First-principles data

Pb3S2Se (C2/c) was studied in GAM, where its calculated minimum direct band gap equals 0.684 eV.

Within r²SCAN, a sheet of WO2Cl2 is found to have an ionization energy of 8.41 eV.

Within PET-OMAD-S (machine-learned potential), Ge at the Sb position (site 4 of 4) in monoclinic In5GaAs2Sb4 (Pm) (1/8 substitution) is found to have a substitution energy E_sub of 0.33 eV.

A neutral Si vacancy (site 1 of 3) in Zr2RhPt3Si4 (P-4m2) (40-atom cell, from the pure elements) was studied in r²SCAN, where its defect formation energy equals 1.80 eV.

Within r2SCAN+SOC, the (010) facet of orthorhombic MgY3Ir2RhZn2 (Amm2) (18.5-Å-thick slab) is found to have a work function of 2.92 eV.

Within SCAN+rVV10, the (100) facet of monoclinic CoNi4Al5 (C2/m) (11.7-Å-thick slab) is found to have a calculated band-gap energy of 0.00 eV.

Within LDA, the (11-20) facet of rhombohedral Hf2ZnN (R-3m) (6.4-Å-thick slab) is found to have a work function of 3.03 eV.

Si substituting for O (1-fold site) in tetragonal PbTiO3 (P4mm) (1 in 18) was studied in DSH, where its calculated widest band gap in the vicinity of the Fermi level equals 1.321 eV, its calculated energy gap between occupied and unoccupied states equals 1.321 eV, its net spin magnetic moment per cell equals 2 μ_B and its highest spin moment of any atom equals 0.560 μ_B.

Bi at the Mo position in MoO3-II (1/8 substitution) was studied in r²SCAN (remark: doubtful: it includes the strain energy of another functional's geometry), where its substitution energy E_sub equals 7.78 eV.

In the lab, AgCd2GaS4 (Pmn21) shows a band gap of 2.28 eV (single crystal, 297 K, optical absorption edge). Within RS-DDH, orthorhombic AgCd2GaS4 (Pmn21) is found to have a calculated widest band gap in the vicinity of the Fermi level of 2.399 eV and a calculated energy gap between occupied and unoccupied states of 2.399 eV.

Experiment gives bulk Si (adamantine, Fd-3m) a band gap of 1.12 eV (300 K). The (311) surface of diamond cubic Si (Fd-3m) (13.1 Å film, hydrogen-capped) was studied in HISS, where its calculated band-gap energy equals 1.95 eV.

Within r²SCAN, the (100) facet of orthorhombic Ga4AlAs5 (Imm2) (8.1-Å-thick slab) is found to have a nearest-neighbor distance averaged over all atoms of 2.433 Å, a geometric slab thickness excluding atomic radii of 6.518 Å and a shortest interatomic contact of 2.419 Å.

Within HSE06, tetragonal NiAuIn4 (P4/mmm) is found to have a DOS near E_F (about ±0.2 eV) of 0.299 states/eV per atom.

Within r2SCAN+SOC, Zr substituting for Sc in Sc2Rh5B2Ge (P4/mbm) (1 in 8) (remark: doubtful: it includes the strain energy of another functional's geometry) is found to have a substitution energy E_sub of 0.44 eV.

Within LDA, tetragonal Ta3NbNi4 (I4mm) is found to have a DOS near E_F (about ±0.4 eV) of 0.608 states/eV per atom.

Within r²SCAN, Ga at the In position in tetragonal LaPd9In2 (P4/mmm) (1/4 substitution) is found to have a cell length a of 4.108 Å, a c-axis length of 11.85 Å, a doped-site bond distance d_avg, averaged over the 12 nearest neighbours of 2.785 Å and a ΔV/V (per-atom volumes) of -1.242 %.

Within TM, the (010) facet of monoclinic ScInAl2N4 (C2/m) (7.6-Å-thick slab) is found to have an electron affinity of 4.17 eV.

Within SOGGA, the (100) surface of ScBiO3 (Pnma) (5.8 Å film) (remark: doubtful: it includes the strain energy of another functional's geometry) is found to have a surface energy per unit area of 0.88 J/m^2.

Within GAM, tetragonal Mg2Sc2Ir4B (I4/mmm) is found to have a DOS near E_F (about ±0.4 eV) of 0.300 states/eV per atom.

monoclinic CrWN2 (Cm) was studied in PBEsol, where its DOS near E_F (about ±0.4 eV) equals 0.459 states/eV per atom and its highest spin moment of any atom equals 2.070 μ_B.

Within r²SCAN, the (100) facet of tetragonal BaNiSi (P4/nmm) (8.0-Å-thick slab) is found to have a DOS near E_F (about ±0.2 eV) of 0.699 states/eV per atom.

Within PBEsol, orthorhombic MgTbNi (Cmcm) is found to have a volume of 20.3 Å^3/atom.

The (100) facet of tetragonal NdSF (P4/nmm) (3.9-Å-thick slab) was studied in HSE06, where its magnetic moment per atom equals 1.00 μB/atom.

Within r2SCAN+rVV10, the (110) facet of monoclinic Ir3Ni7 (C2/m) (10.4-Å-thick slab) (remark: doubtful: it includes the strain energy of another functional's geometry) is found to have a surface energy per unit area of 3.09 J/m^2.

Within mBEEF, trigonal HfTi4Te10 (P-3m1) is found to have a DOS near E_F (about ±0.4 eV) of 0.438 states/eV per atom.

Within r²SCAN, the (100) surface of ZrTaC2 (P4/nmm) (9.6 Å film) is found to have a nearest-neighbor distance averaged over all atoms of 2.183 Å, a geometric slab thickness excluding atomic radii of 8.162 Å and a shortest interatomic contact of 2.069 Å.

Within AM05, rhombohedral Cs2InBiI6 (R3) (remark: doubtful: it includes the strain energy of another functional's geometry) is found to have a ΔH_f of -1.00 eV per atom.

Within PET-OMat-S (machine-learned potential), orthorhombic Ru3CoRh2Al6 (Cmmm) is found to have a ΔH_f of -0.79 eV per atom.

In substituting for W in WO2 (Fm-3m) (1 in 8) was studied in LDA (remark: doubtful: it includes the strain energy of another functional's geometry), where its substitution energy E_sub equals -1.50 eV.

Neutral Zn on the Mg site in cubic Mg3ZnO4 (P-43m) (32-atom supercell, referenced to the pure elements) was studied in SOGGA11, where its defect formation energy equals 2.37 eV.

The (11-20) facet of trigonal MgCd3Se3Te (P3m1) (8.7-Å-thick slab) was studied in PBEsol, where its electron affinity equals 4.05 eV.

Pt at the Ni position in orthorhombic Ti3Ni (Imm2) (1/9 substitution) was studied in OFR2, where its DOS near E_F (about ±0.4 eV) equals 1.163 states/eV per atom.